Formula & Symmetry & Method & Result & experimental value \\
\hline
cubic Gd$_{3}$InO$_{6}$ & Ia$\bar{3}$ & HSE & site magnetic moment (max.) 6.87 Bohr magnetons; magnetization 0.00 T; energy advantage of parallel spin alignment over the best alternative arrangement -3 meV per magnetic atom & - \\
CaBe2N2 & I4/mcm & HSE & computed E$_{g}$ 3.7 eV & - \\
triclinic CuVAs$_{2}$S$_{6}$ & P1 & spin-polarised G0W0@HSE06 & height of the lowest empty d state above the conduction band bottom from one-shot GW on top of HSE06 0.00 eV & - \\
tetragonal LaAg$_{2}$Si$_{2}$ & I4/mmm & GGA-PBEsol & atomic volume 19 Å³ per atom & volume 19.63 Å³/atom (diffraction) \\
orthorhombic NaDyTi$_{2}$O$_{6}$ & Pmn2$_{1}$ & r2SCAN+U & bulk modulus K 180 GPa & - \\
hexagonal silicon phosphide & P6$_{3}$/mmc & r2SCAN+rVV10 & bulk modulus K 42 GPa & - \\
orthorhombic potassium nickel phosphate & Pna2$_{1}$ & r2SCAN+U & net magnetic moment μ 0.0 μ_B/atom & - \\
orthorhombic WCoB & Pnma & r²SCAN & atomic volume 10 Å³ per atom & volume 10.20 Å³/atom (diffraction) \\
rhombohedral Bi$_{2}$SnSe$_{4}$ & R$\bar{3}$m & r2SCAN+rVV10 & net magnetic moment μ 0.0 μ_B/atom & - \\
tetragonal Ga$_{2}$SiS & I$\bar{4}$2d & HSE & computed smallest direct gap 2.26 eV & - \\
orthorhombic chromium pentafluoride & Pbcm & r2SCAN+U+rVV10 & atomic volume 13 Å³ per atom & - \\
spinel MnRh$_{2}$O$_{4}$(331) slab & - & r2SCAN+U & surface energy 1.8 J/m^2 & - \\
monoclinic Cs$_{4}$V$_{2}$O$_{7}$ & C2/m & r2SCAN+U & density 4.36 g/cm3; energy above the lowest-energy combination of other phases -14 meV/atom & - \\
monoclinic Hg$_{2}$Ge$_{2}$As$_{3}$P(40$\bar{1}$) slab & C2 & r²SCAN & surface energy 0.5 J/m^2 & - \\
Co2As2O5 & P-1 & r2SCAN+U & atomic volume 13 Å³ per atom & - \\
BaSiO3 & P212121 & r²SCAN & shear modulus G 31 GPa; tensile modulus 80 GPa & - \\
tetragonal Y$_{2}$BiO$_{2}$ & I4/mmm & r²SCAN & density 6.89 g/cm3; energy above the lowest-energy combination of other phases -62 meV/atom; cohesive energy E$_{c}$ 6.18 eV per atom; D(E$_{F}$) 0.12 per eV per atom & - \\
half-Heusler YNiBi & F$\bar{4}$3m & r²SCAN & net magnetic moment μ 0.0 μ_B/atom & - \\
Ag2SnTeSe2 & Cmc21 & r2SCAN+rVV10 & atomic volume 29 Å³ per atom & - \\
double perovskite Ba$_{2}$InSbO$_{6}$ & - & r2SCANh & net magnetic moment μ 0.0 μ_B/atom & - \\
trigonal CaMg$_{2}$Bi$_{2}$ & P$\bar{3}$m1 & r²SCAN & enthalpy of formation -0.7 eV per atom & - \\
trigonal K$_{2}$In$_{7}$ & P$\bar{3}$m1 & r²SCAN & shear modulus G 11 GPa; tensile modulus 30 GPa & - \\
tetragonal In$_{4}$GeSb$_{2}$Te & I$\bar{4}$2m & GGA-PBEsol & shear modulus G 20 GPa; tensile modulus 51 GPa & - \\
hexagonal MnNiGe & - & r²SCAN & shear modulus G 67 GPa; tensile modulus 173 GPa & - \\
triclinic TiV$_{5}$(110) slab & P$\bar{1}$ & GGA-PBEsol & electron work function 4.0 eV & - \\
orthorhombic Sc$_{2}$Au(013) slab & Pnma & r²SCAN & electron work function 3.6 eV & - \\
orthorhombic ScNiSn & Pnma & r²SCAN & atomic volume 18 Å³ per atom & volume 18.03 Å³/atom (diffraction) \\
hexagonal FeCd & P6/mmm & r²SCAN & net magnetic moment μ 0.0 μ_B/atom & - \\
orthorhombic PZT 40/60 & Pmm2 & GGA-PBEsol & atomic volume 13 Å³ per atom & - \\
monoclinic trititanium pentoxide & C2/m & r²SCAN & site magnetic moment (max.) 0.23 Bohr magnetons; magnetization 0.00 T; abs(P(E$_{F}$)) 0.00 %; energy advantage of parallel spin alignment over the best alternative arrangement -4 meV per magnetic atom & - \\
cubic Fe$_{21}$Al$_{2}$B$_{6}$(110) slab & Fm$\bar{3}$m & r²SCAN & surface energy 2.5 J/m^2 & - \\
monoclinic V$_{3}$(PO$_{4}$)$_{4}$ & P2$_{1}$/c & r2SCAN+U & atomic volume 13 Å³ per atom & - \\